Q: What does PET-OMat-S (machine-learned potential) give for NiAs-type SnAu (+4.5% shear strain between [0001] and [11-20]) (remark: without LO-TO splitting)?
A: The highest optical phonon frequency at Γ is 153 cm⁻¹.

Task: estimate the PET-OMAD-S (machine-learned potential) result for ordered Si₀.₅Sn₀.₅ (R-3m) (remark: without LO-TO splitting).
Answer: highest optical phonon frequency at Γ 433 cm⁻¹

Q: What does GFN1-xTB (tight binding) give for PbSi9 (I-4) (remark: without LO-TO splitting)?
A: The highest optical phonon frequency at Γ is 438 cm⁻¹.

Q: What does DFT (LDA) give for an ultrathin sheet of ordered GeS₀.₅Se₀.₅ (+2% uniaxial strain along a shortest lattice vector) (remark: without LO-TO splitting)?
A: The highest optical phonon frequency at Γ is 311 cm⁻¹.

Task: estimate the SCAN result for zinc-blende GaAs (F-43m) (remark: without LO-TO splitting).
Answer: highest optical phonon frequency at Γ 263 cm⁻¹
Experimentally, GaAs (F-43m) has a highest zone-centre phonon of 269.1 cm⁻¹ (polycrystal, 295 K, micro-Raman).

Task: estimate the PET-MAD-S 1.6+D3(BJ) (machine-learned potential) result for LaOBiS₂ (P4/nmm) (+0.75% uniaxial strain along [110]) (remark: without LO-TO splitting).
Answer: highest optical phonon frequency at Γ 496 cm⁻¹

Q: What does DFT-PBE give for GaAlBAs3 (P3m1) (remark: without LO-TO splitting)?
A: The highest optical phonon frequency at Γ is 613 cm⁻¹.

Task: estimate the Stillinger-Weber (force field) result for wurtzite cadmium sulfide (P6₃mc) (-2.4% biaxial strain in the (0001) plane) (remark: without LO-TO splitting).
Answer: highest optical phonon frequency at Γ 395 cm⁻¹
Experiment gives CdS (F-43m) a highest zone-centre phonon of 246 cm⁻¹ (film, 4.1 nm, 100 K, in situ resonant Raman).

Q: What does DFT-PBE give for Sn2ZrTiO6 (Pmm2) (remark: without LO-TO splitting)?
A: The highest optical phonon frequency at Γ is 779 cm⁻¹.

Q: What does DFT-PBEsol give for fluorite-type PtSn2 (Fm-3m) (-2.4% biaxial strain in the (001) plane, other dimensions held) (remark: without LO-TO splitting)?
A: The highest optical phonon frequency at Γ is 162 cm⁻¹.

Task: estimate the DFT-PBE result for δ′-niobium nitride (P6₃/mmc) (remark: without LO-TO splitting).
Answer: highest optical phonon frequency at Γ 636 cm⁻¹

Task: estimate the SevenNet-0 (machine-learned potential) result for Na4Cl3Br (P4/mmm) (remark: without LO-TO splitting).
Answer: highest optical phonon frequency at Γ 200 cm⁻¹

Task: estimate the DFT-PBE result for an ultrathin sheet of tin disulfide (+4% uniaxial strain along a shortest lattice vector, other dimensions held) (remark: without LO-TO splitting).
Answer: highest optical phonon frequency at Γ 330 cm⁻¹

Task: estimate the MACE-MPA-0 (machine-learned potential) result for AlInCoRu (P4mm) (remark: without LO-TO splitting).
Answer: highest optical phonon frequency at Γ 254 cm⁻¹

Task: estimate the PET-OMat-S (machine-learned potential) result for NiPd₃Co₄ (Amm2) (remark: without LO-TO splitting).
Answer: highest optical phonon frequency at Γ 252 cm⁻¹

Task: estimate the GFN1-xTB (tight binding) result for fluorite-type cobalt disilicide (remark: without LO-TO splitting).
Answer: highest optical phonon frequency at Γ 336 cm⁻¹